compound  space group  system  lab value  method  remark  result
FeCu4CoAl6  Amm2  -  -  PET-OMat-S (machine-learned potential)  -  lowest optical phonon at the zone centre (negative if imaginary) 56.96 cm⁻¹
MnCo2InN  P4/mmm  -  -  GGA-PBEsol  -  largest spin moment on one atom 0.868 μB
SrSi2-type BaSi2  -  at 1.5 GPa  BaSi2 (P-3m1) at ambient pressure: volume = 25.20 Å³/atom (diffraction)  HSE  -  volume 24.6 Å³/atom
SnSi8C  R3m  uniaxially strained by -0.8% along [11-20]  -  r²SCAN  -  volume 19.3 Å³/atom
C6H8B2O4  P-1  +2.4% biaxial strain parallel to (010), zero out-of-plane strain  -  r2SCAN+D3(BJ)  doubtful  hole mass (harmonic mean over directions) 1.659 m_e
RaN2  C2/c  biaxially strained by +0.75% in the (010) plane  -  TASK  -  density of states within about 0.2 eV of the Fermi level 0.606 states/eV per atom
LaSeO  Cmce  -  -  evGW0@PBEsol  -  onset of strong absorption (10 per μm) 4.108 eV; reflectance at 589 nm 17.09 %; refractive index at 589 nm 2.409; extinction coefficient at 589 nm 0.000; refractive index at 193 nm 2.197; extinction coefficient at 193 nm 1.209
Mo3InC2  P63/mmc  -  -  SOGGA  -  volume 12.9 Å³/atom